Simulation summary

- B2NP in P-4m2, +1% biaxial strain in the (001) plane: PET-OMat-S (machine-learned potential) lattice thermal conductivity at room temperature, averaged over x, y and z 68.45 W/mK, lattice contribution to the thermal conductivity normal to the c axis at room temperature 71.02 W/mK, c-axis phonon thermal conductivity κph at room temperature 63.30 W/mK, mean phonon thermal conductivity κph at room temperature, excluding phonon-isotope scattering 71.55 W/mK
- open-framework Si (Si24) in Cmcm: PET-OMat-S (machine-learned potential) lattice thermal conductivity at room temperature, averaged over x, y and z 56.82 W/mK, mean phonon thermal conductivity κph at room temperature, excluding phonon-isotope scattering 58.97 W/mK; vs measured: Si (diamond, Fd-3m): thermal conductivity = 148 W/(m K)
- ordered Sn0.5Ge0.5O2 in I-4m2: PET-OMAD-S (machine-learned potential) lattice thermal conductivity at room temperature, averaged over x, y and z 11.44 W/mK, lattice contribution to the thermal conductivity normal to the c axis at room temperature 11.73 W/mK, c-axis phonon thermal conductivity κph at room temperature 10.87 W/mK, mean phonon thermal conductivity κph at room temperature, excluding phonon-isotope scattering 11.59 W/mK
- Zn2Mg5O7 in I4/mmm, at 5 GPa: r2SCAN meta-GGA lattice thermal conductivity at room temperature, averaged over x, y and z 24.36 W/mK, lattice contribution to the thermal conductivity normal to the c axis at room temperature 27.71 W/mK, mean phonon thermal conductivity κph at room temperature, excluding phonon-isotope scattering 25.35 W/mK
- Mg2Hg3Zn3S8 in P3m1: r2SCAN meta-GGA (remark: doubtful) lattice thermal conductivity at room temperature, averaged over x, y and z 1.886 W/mK, c-axis phonon thermal conductivity κph at room temperature 0.600 W/mK, mean phonon thermal conductivity κph at room temperature, excluding phonon-isotope scattering 1.931 W/mK
- TiGeO4 in Cmmm: r2SCAN meta-GGA (remark: doubtful: two programs disagree under PBEsol) lattice thermal conductivity at room temperature, averaged over x, y and z 22.69 W/mK, mean phonon thermal conductivity κph at room temperature, excluding phonon-isotope scattering 23.11 W/mK
- AlGa3N3As in R3m: PET-OMat-S (machine-learned potential) lattice thermal conductivity at room temperature, averaged over x, y and z 24.60 W/mK, lattice contribution to the thermal conductivity normal to the c axis at room temperature 24.17 W/mK, c-axis phonon thermal conductivity κph at room temperature 25.48 W/mK, mean phonon thermal conductivity κph at room temperature, excluding phonon-isotope scattering 25.09 W/mK
- ordered Ga0.8Al0.2N in I-4m2, at 8 GPa: r2SCAN meta-GGA lattice thermal conductivity at room temperature, averaged over x, y and z 141.4 W/mK, lattice contribution to the thermal conductivity normal to the c axis at room temperature 162.9 W/mK, mean phonon thermal conductivity κph at room temperature, excluding phonon-isotope scattering 161.5 W/mK
- orthorhombic Cu2GeSe3: PET-MAD-S 1.6 (machine-learned potential) lattice thermal conductivity at room temperature, averaged over x, y and z 5.076 W/mK, mean phonon thermal conductivity κph at room temperature, excluding phonon-isotope scattering 5.129 W/mK; vs measured: thermal conductivity = 2.4 W/(m K) (polycrystal, 298 K)
- ordered Cd0.75Hg0.25S in P-43m: DFT (PBEsol) (remark: doubtful) lattice thermal conductivity at room temperature, averaged over x, y and z 3.762 W/mK, mean phonon thermal conductivity κph at room temperature, excluding phonon-isotope scattering 3.837 W/mK
- Zn2CdSeTe2 in Imm2: PET-OMAD-S+D3(BJ) (machine-learned potential) lattice thermal conductivity at room temperature, averaged over x, y and z 6.636 W/mK, mean phonon thermal conductivity κph at room temperature, excluding phonon-isotope scattering 6.793 W/mK
- Li2GeF6 in P-31m: PET-MAD-S 1.6 (machine-learned potential) lattice thermal conductivity at room temperature, averaged over x, y and z 3.785 W/mK, lattice contribution to the thermal conductivity normal to the c axis at room temperature 3.459 W/mK, c-axis phonon thermal conductivity κph at room temperature 4.436 W/mK, mean phonon thermal conductivity κph at room temperature, excluding phonon-isotope scattering 3.808 W/mK
- PbSnSi2O8 in C2/m: DFT (PBEsol) (remark: doubtful: two programs disagree under PBEsol) lattice thermal conductivity at room temperature, averaged over x, y and z 7.483 W/mK, mean phonon thermal conductivity κph at room temperature, excluding phonon-isotope scattering 7.545 W/mK
- ZnBeS2 in Pmn21: r2SCAN meta-GGA lattice thermal conductivity at room temperature, averaged over x, y and z 19.37 W/mK, mean phonon thermal conductivity κph at room temperature, excluding phonon-isotope scattering 20.28 W/mK
- ordered Ga0.2Al0.8N in I-4, at 10 GPa: PET-MAD-S 1.6 (machine-learned potential) lattice thermal conductivity at room temperature, averaged over x, y and z 121.4 W/mK, lattice contribution to the thermal conductivity normal to the c axis at room temperature 125.9 W/mK, c-axis phonon thermal conductivity κph at room temperature 112.3 W/mK, mean phonon thermal conductivity κph at room temperature, excluding phonon-isotope scattering 126.6 W/mK
- HgCd2Mg2Te5 in R3m: r2SCAN meta-GGA (remark: doubtful) lattice thermal conductivity at room temperature, averaged over x, y and z 2.304 W/mK, c-axis phonon thermal conductivity κph at room temperature 1.278 W/mK, mean phonon thermal conductivity κph at room temperature, excluding phonon-isotope scattering 2.347 W/mK
- ordered In0.5Al0.5N in R-3m, at 6 GPa: PET-OMat-S (machine-learned potential) lattice thermal conductivity at room temperature, averaged over x, y and z 11.90 W/mK, lattice contribution to the thermal conductivity normal to the c axis at room temperature 12.00 W/mK, c-axis phonon thermal conductivity κph at room temperature 11.71 W/mK, mean phonon thermal conductivity κph at room temperature, excluding phonon-isotope scattering 11.91 W/mK
- ScAlN2 in P3m1, -1.6% biaxial strain in the (0001) plane: PET-OMAD-S (machine-learned potential) lattice thermal conductivity at room temperature, averaged over x, y and z 66.12 W/mK, lattice contribution to the thermal conductivity normal to the c axis at room temperature 79.64 W/mK, c-axis phonon thermal conductivity κph at room temperature 39.08 W/mK, mean phonon thermal conductivity κph at room temperature, excluding phonon-isotope scattering 66.17 W/mK
- Mg2NaCsSb2 in P4mm: r2SCAN meta-GGA lattice thermal conductivity at room temperature, averaged over x, y and z 1.528 W/mK, lattice contribution to the thermal conductivity normal to the c axis at room temperature 2.080 W/mK, c-axis phonon thermal conductivity κph at room temperature 0.424 W/mK, mean phonon thermal conductivity κph at room temperature, excluding phonon-isotope scattering 1.544 W/mK
- Al5P2As2Sb in Imm2, at 4 GPa: PET-OMAD-S (machine-learned potential) lattice thermal conductivity at room temperature, averaged over x, y and z 19.89 W/mK, mean phonon thermal conductivity κph at room temperature, excluding phonon-isotope scattering 19.99 W/mK
- Bi2O2Se in I4/mmm, -0.5% uniaxial strain along [100]: PET-OMat-S (machine-learned potential) lattice thermal conductivity at room temperature, averaged over x, y and z 1.778 W/mK, lattice contribution to the thermal conductivity normal to the c axis at room temperature 2.179 W/mK, c-axis phonon thermal conductivity κph at room temperature 0.977 W/mK, mean phonon thermal conductivity κph at room temperature, excluding phonon-isotope scattering 1.784 W/mK; vs measured: unstrained Bi2O2Se (I4/mmm): thermal conductivity = 1 W/(m K) (polycrystal, 295 K, measured total); unstrained Bi2O2Se (I4/mmm): thermal conductivity = 1.74 W/(m K) (single crystal, in the basal plane, 300 K, frequency-domain thermoreflectance), thermal conductivity = 0.92 W/(m K) (single crystal, along c, 300 K, frequency-domain thermoreflectance)
- Ga3PAs2 in P3m1: PET-OMAD-S (machine-learned potential) lattice thermal conductivity at room temperature, averaged over x, y and z 26.87 W/mK, lattice contribution to the thermal conductivity normal to the c axis at room temperature 28.09 W/mK, c-axis phonon thermal conductivity κph at room temperature 24.44 W/mK, mean phonon thermal conductivity κph at room temperature, excluding phonon-isotope scattering 27.36 W/mK
- zinc-blende InSb, -1% uniaxial strain along [110]: DFT (PBEsol) lattice thermal conductivity at room temperature, averaged over x, y and z 13.69 W/mK, mean phonon thermal conductivity κph at room temperature, excluding phonon-isotope scattering 13.78 W/mK; vs measured: InSb (F-43m): thermal conductivity = 18 W/(m K) (1e+17 carriers per cm³, 273 K, n-type)
- Ag2CdGeS4 in I-4: PET-MAD-S 1.6 (machine-learned potential) lattice thermal conductivity at room temperature, averaged over x, y and z 0.585 W/mK, lattice contribution to the thermal conductivity normal to the c axis at room temperature 0.597 W/mK, c-axis phonon thermal conductivity κph at room temperature 0.561 W/mK, mean phonon thermal conductivity κph at room temperature, excluding phonon-isotope scattering 0.588 W/mK